Calculated properties

r2SCAN predicts that SiSn (Cm) (at 1.5 GPa) (remark: without LO-TO splitting) has a top zone-centre optical mode of 470 cm-1.

MACE-MPA-0 (machine-learned potential) predicts that K$_{4}$GaI$_{5}$ (I4, No. 79) (remark: without LO-TO splitting) has a top zone-centre optical mode of 106 cm-1.

r2SCAN predicts that InGaPAs (Pmm2) (remark: without LO-TO splitting) has a top zone-centre optical mode of 324 cm-1.

PET-OMAD-S (machine-learned potential) predicts that ordered Cd$_{0.2}$Zn$_{0.8}$S (R3m, No. 160) (remark: without LO-TO splitting) has a top zone-centre optical mode of 347 cm-1.

PBEsol gives Hf3InN (Pmmm) (remark: without LO-TO splitting) a top zone-centre optical mode of 588 cm-1.

rVV10 predicts that BN (P$\bar{6}$m2, No. 187) (uniaxially strained by +1.5% along [0001], zero transverse strain) (remark: without LO-TO splitting) has a top zone-centre optical mode of 1328 cm-1. Experimentally, unstrained BN (hexagonal, AA' stacking, P63/mmc) has a highest zone-centre phonon of 1366 cm⁻¹ (Raman spectroscopy).

vdW-DF3-opt1 gives Ti$_{3}$Sn (Pm$\bar{3}$m, No. 221) ([111] axis strained uniaxially by +1%) (remark: without LO-TO splitting) a top zone-centre optical mode of 246 cm-1.

PBEsol gives ordered TiSnTe$_{1.5}$S$_{0.5}$Se$_{2}$ (P1, No. 1) (shear strain of +1.2% between the [010] and [001] directions) (remark: without LO-TO splitting) a top zone-centre optical mode of 408 cm-1.

rev-vdW-DF2 gives IrB (P6$_{3}$/mmc, No. 194) (remark: without LO-TO splitting) a top zone-centre optical mode of 625 cm-1.

PBEsol gives EuMnCoP$_{2}$ (I$\bar{4}$m2, No. 119) (remark: without LO-TO splitting) a top zone-centre optical mode of 435 cm-1.

HSE06 gives CaPb$_{2}$SnTe$_{4}$ (P4/mmm, No. 123) (remark: without LO-TO splitting) a top zone-centre optical mode of 149 cm-1.

r2SCAN gives ZrWV$_{4}$ (F$\bar{4}$3m, No. 216) (remark: without LO-TO splitting) a top zone-centre optical mode of 337 cm-1.

HSE06 gives Co$_{2}$Zn$_{2}$Ge (P$\bar{3}$m1, No. 164) (remark: without LO-TO splitting) a top zone-centre optical mode of 289 cm-1.

PBEsol predicts that W3Ir5 (Amm2) (remark: without LO-TO splitting) has a top zone-centre optical mode of 205 cm-1.

PBEsol gives ordered SrZr$_{0.5}$Ti$_{0.5}$O$_{3}$ (C2/m, No. 12) (under biaxial strain of -0.8% in the (001) plane) (remark: without LO-TO splitting) a top zone-centre optical mode of 813 cm-1.

r2SCAN predicts that CsCuCdSe2 (Cmme) (remark: without LO-TO splitting) has a top zone-centre optical mode of 306 cm-1.

PET-OMat-S (machine-learned potential) predicts that ordered In$_{0.375}$Ga$_{0.625}$P (P3m1, No. 156) (remark: without LO-TO splitting) has a top zone-centre optical mode of 362 cm-1.

PET-OMat-S (machine-learned potential) gives LaPdGe$_{2}$Sn (I4mm, No. 107) (remark: without LO-TO splitting) a top zone-centre optical mode of 205 cm-1.

PBEsol gives ordered LiMg$_{0.5}$Zn$_{0.5}$ (Fm$\bar{3}$m, No. 225) (remark: without LO-TO splitting) a top zone-centre optical mode of 355 cm-1.

PET-OMAD-S (machine-learned potential) predicts that TiWC (P31m, No. 157) (remark: without LO-TO splitting) has a top zone-centre optical mode of 694 cm-1.

PBEsol predicts that ordered FrBa$_{0.5}$Sr$_{0.5}$F$_{3}$ (Fm$\bar{3}$m, No. 225) (under biaxial strain of -1% in the (111) plane) (remark: without LO-TO splitting) has a top zone-centre optical mode of 433 cm-1.

r2SCAN predicts that Ga$_{8}$N$_{5}$P$_{3}$ (P3m1, No. 156) (remark: without LO-TO splitting) has a top zone-centre optical mode of 666 cm-1.

PET-OMat-S (machine-learned potential) predicts that Pd$_{3}$Ga$_{2}$B (Pmm2, No. 25) (remark: without LO-TO splitting) has a top zone-centre optical mode of 386 cm-1.

PBEsol predicts that Si$_{7}$C (I$\bar{4}$2m, No. 121) (at 5 GPa) (remark: without LO-TO splitting) has a top zone-centre optical mode of 740 cm-1.

r2SCAN predicts that BeCu2Cl4 (I-42m) (remark: without LO-TO splitting) has a top zone-centre optical mode of 528 cm-1.

r2SCAN+D3(BJ) gives Zn$_{2}$SnTe$_{4}$ (I$\bar{4}$, No. 82) (remark: without LO-TO splitting) a top zone-centre optical mode of 200 cm-1.

PET-OMat-S (machine-learned potential) predicts that CrTaF$_{6}$ (Fm$\bar{3}$m, No. 225) (remark: without LO-TO splitting) has a top zone-centre optical mode of 566 cm-1.

r2SCAN gives Ta$_{3}$As (Pm$\bar{3}$n, No. 223) (remark: doubtful; without LO-TO splitting) a top zone-centre optical mode of 236 cm-1.

HSE06 gives MnAlH$_{6}$ (R$\bar{3}$, No. 148) (remark: doubtful: it relaxed to a cell whose proportions differ from the given one's by over 8%; without LO-TO splitting) a top zone-centre optical mode of 1909 cm-1.

PET-MAD-S 1.6+D3(BJ) (machine-learned potential) predicts that Cd$_{4}$Cl$_{3}$FAt$_{4}$ (I$\bar{4}$2m, No. 121) (remark: without LO-TO splitting) has a top zone-centre optical mode of 305 cm-1.

PBEsol predicts that NbCo3Si4 (R3) (remark: without LO-TO splitting) has a top zone-centre optical mode of 441 cm-1.

GFN1-xTB (tight binding) predicts that 3R-WS$_{2}$ (shear strain of +3% between the [1$\bar{1}$00] and [11$\bar{2}$0] directions) (remark: without LO-TO splitting) has a top zone-centre optical mode of 445 cm-1. Experiment gives WS2 (P63/mmc) a highest zone-centre phonon of 438 cm⁻¹ (at 300 K, by infrared reflectance, on a pressed pellet).